Simulation summary

When MnPt7Si2 (space group I4/mmm) is calculated with DFT (LDA), the net magnetic moment μ is 0.4 μ_B/atom.
When wurtz-kesterite Ag2ZnSiS4 (at 1.5 GPa) is calculated with hybrid DFT (HSE06), the calculated band gap E_g is 3.0 eV. Experiment gives Ag2ZnSiS4 (Pc) at ambient pressure an optical gap of 3.28 eV (at an unstated temperature, by diffuse reflectance spectroscopy).
When Y6WO12 (space group R-3) (-1% uniaxial strain along [0001]) is calculated with DFT-PBEsol, the E_strained − E_unstrained is 1.000 meV/atom and the longitudinal stress in uniaxial tension (+) or compression (−) is -2.252 GPa.
We ran DFT (r2SCAN) on Mn2Co4SiGe (space group P4/mmm) (-2% biaxial strain in the (001) plane) and found that its DOS near E_F (about ±0.2 eV) is 0.281 states/eV per atom, its near-E_F spin polarization is 94.41 %, its maximum local spin moment is 3.274 μB, its E_strained − E_unstrained is 8.838 meV/atom and its avg. in-plane stress (+ = tension) is -6.472 GPa.
We ran HSE12 on silver tetracyanoborate (space group No. 215) (-1.6% biaxial strain in the (001) plane) and found that its threshold energy for strong absorption (10 per micrometer) is 6.566 eV, its optical reflectance for 589 nm light is 4.887 %, its refractive index n (λ = 589 nm) is 1.568, its extinction coefficient k at 589 nm is 0.000, its refractive index n (λ = 193 nm) is 2.090 and its extinction coefficient k at 193 nm is 0.008.
We ran MACE-MPA-0 (machine-learned potential) on Hf5TaGeC3 (space group No. 156) and found that its atomic volume is 16 Å³ per atom.
We ran DFT-PBEsol on the Ti-Ru-Au compound Ti4RuAu (space group No. 123) and found that its E_f is -0.4 eV atom⁻¹.
When the cobalt platinum nickel silicide CoPtNi2Si4 (space group No. 107) is calculated with PET-OMat-S (machine-learned potential), the C44 is 37.06 GPa, the isotropic Poisson ratio (VRH) is 0.350, the speed of sound (longitudinal, polycrystalline) is 5.236 km/s, the isotropic aggregate V_S is 2.517 km/s and the elastic Debye temperature θ_D is 364.3 K.